DFT results

* orthorhombic BaH2: DFT (PBE) heat of formation -0.51 eV/atom; vs measured: formation enthalpy -178.7 kJ/mol, or -0.6174 eV/atom (298 K, standard enthalpy quoted from the National Bureau of Standards tables)
* Mn4Nb2O9 (manganese niobium oxide) in P-3c1, trigonal: r2SCAN meta-GGA spin magnetic moment of Mn 4.10 μB; vs measured: ordered moment 5 μB (trigonal, for Mn, 4.2 K)
* LaCuOS in P4/nmm: r²SCANh theoretical smallest valence-to-conduction band separation at the same k-point 2.73 eV; vs measured: band gap 3.1 eV (ZrCuSiAs type, direct)
* SbSeI in Pnma, orthorhombic: HSE06 hybrid DFT heat of formation -0.34 eV/atom; vs measured: formation enthalpy -77.31 kJ/mol (powder, 298 K, electromotive force)
* CuInTe2 (copper indium telluride) in I-42d, tetragonal: r²SCANh theoretical smallest valence-to-conduction band separation at the same k-point 1.02 eV; vs measured: band gap 0.95 eV (chalcopyrite, 298 K)
* Tl6SeI4 in P4/mnc, tetragonal: r²SCAN-L cell parameter a 9.381 Å, c lattice constant 9.892 Å; vs measured: a = 9.178, c = 9.675 Å (diffraction)
* CsCeCdSe3 (cesium cerium cadmium selenide) in Cmcm, orthorhombic: PBE0 atomic volume 34.4 A^3/atom; vs measured: volume 32.91 Å³/atom (153 K, diffraction)
* defect chalcopyrite HgIn2Te4, geometry: r2SCAN-rVV10: LC-ωPBE theoretical E_g 5.46 eV; vs measured: band gap 0.86 eV (defect chalcopyrite (uncertain), 298 K)
* zircon-type GdVO4: r²SCANh bulk modulus B 137 GPa; vs measured: bulk modulus 114.6 GPa (powder, ultrasonic measurements)
* V5Ge3 in I4/mcm: PBE0 cell parameter a 9.695 Å, c lattice constant 4.841 Å; vs measured: a = 9.55, c = 4.83 Å (W5Si3 type)
* ZnWO4 (zinc tungsten oxide) in P2/c, monoclinic, r2SCAN-optimized structure: an optimally tuned hybrid with spin-orbit coupling theoretical smallest valence-to-conduction band separation at the same k-point 4.85 eV
* graphite (C) in P63/mmc: HSE06+D3 atomic volume 8.8 A^3/atom; vs measured: volume 8.82 Å³/atom (diffraction)
* AlB2-type ZrB2 in P6/mmm, hexagonal: HSE06+D3 cell parameter a 3.126 Å, c lattice constant 3.483 Å; vs measured: a = 3.17 Å (AlB2 type)
* Cs2AgBiCl6 double perovskite in Fm-3m, cubic: rVV10 heat of formation -1.54 eV/atom
* NiO (nickel oxide) in Fm-3m, cubic: RPBE longitudinal sound velocity 6.42 km/s, transverse acoustic velocity 3.31 km/s, T_D 518 K; vs measured: longitudinal speed of sound 6.6 km/s (293 K), transverse speed of sound 3.68 km/s (293 K), Debye temperature 579 K (298 K, from elastic constants, sound velocities)
* cubic KMnF3: PBE+U elastic modulus C33 105 GPa, elastic modulus C44 22.9 GPa, elastic modulus C66 22.9 GPa; vs measured: C44 25.6 GPa (perovskite, single crystal, 298 K, Brillouin light scattering)
* AlB2-type TiB2 in P6/mmm, hexagonal: BEEF-vdW heat of formation -1.06 eV/atom; vs measured: formation enthalpy -292.6 kJ/mol (298 K)
* α-Fe2O3: r²SCANh theoretical smallest valence-to-conduction band separation at the same k-point 2.88 eV; vs measured: smallest direct gap 2.58 eV (corundum, photoelectrochemical spectral response)
* PtSe2 (platinum selenide) in P-3m1, trigonal, r2SCAN-optimized structure: an optimally tuned hybrid with spin-orbit coupling theoretical smallest valence-to-conduction band separation at the same k-point 1.14 eV
* rock-salt SmS in Fm-3m, cubic, 4f states included as valence states: PBE0 theoretical E_g 0.67 eV; vs measured: band gap 0.2 eV (semiconducting, 4f-5d separation)
* rutile OsO2: RPBE cell parameter a 4.543 Å, c lattice constant 3.217 Å; vs measured: a = 4.51, c = 3.19 Å (tetragonal)
* Ba2ZrS4 (barium zirconium sulfide) in I4/mmm, tetragonal: r²SCAN0 theoretical E_g 2.28 eV
* CaAlSiN3 in Cc: r²SCAN0 theoretical E_g 5.77 eV; vs measured: CaAlSiN3 (orthorhombic, Cmc21): band gap 4.91 eV
* SrCd2Sb2 (strontium cadmium antimonide) in P-3m1, trigonal: AM05 heat of formation -0.49 eV/atom
* tetragonal WSi2: revPBE+D3 bulk modulus B 246 GPa; vs measured: bulk modulus 222 GPa
* B2 ScRh: r2SCAN meta-GGA heat of formation -1.08 eV/atom; vs measured: formation enthalpy -189 kJ/mol, or -0.979 eV/atom
* gurimite (Ba3V2O8): SCAN cell parameter a 5.777 Å, c lattice constant 21.311 Å; vs measured: a = 5.762, c = 21.29 Å (Sr3(PO4)2 type, single crystal, X-ray diffraction)
* CaWO4 in I41/a: vdW-DF-cx orientation-averaged shear modulus G 33.9 GPa, tensile modulus (isotropic) 89.3 GPa, isotropic Poisson ratio ν 0.316, elastic modulus C11 146 GPa, elastic modulus C12 67.1 GPa, elastic modulus C13 44.8 GPa; vs measured: shear modulus 37.4 GPa (scheelite, single crystal, 298 K, isotropic average), Young's modulus 96 GPa, Poisson's ratio 0.31 (tetragonal, 293 K, Hill average of single-crystal elastic constants), C11 150.6 GPa (4.2 K, ultrasound velocities), C12 55.4 GPa (single crystal, 293 K), C13 58.9 GPa (4.2 K, ultrasound velocities)
* SmCrO3 in Pnma: B3LYP atomic volume 11.6 A^3/atom; vs measured: SmCrO3 (Pm-3m): volume 11.50 Å³/atom (diffraction)
* β-KBH4: r²SCAN+rVV10 heat of formation -0.46 eV/atom; vs measured: KBH4 (Fm-3m): formation enthalpy -220 kJ/mol
* MgCu2-type TmPt2: revPBE+D3 cell parameter a 7.532 Å; vs measured: a = 7.556 Å (MgCu2 type (C15))
* chalcostibite CuSbS2: PBE0 atomic volume 21.1 A^3/atom; vs measured: volume 20.69 Å³/atom (diffraction)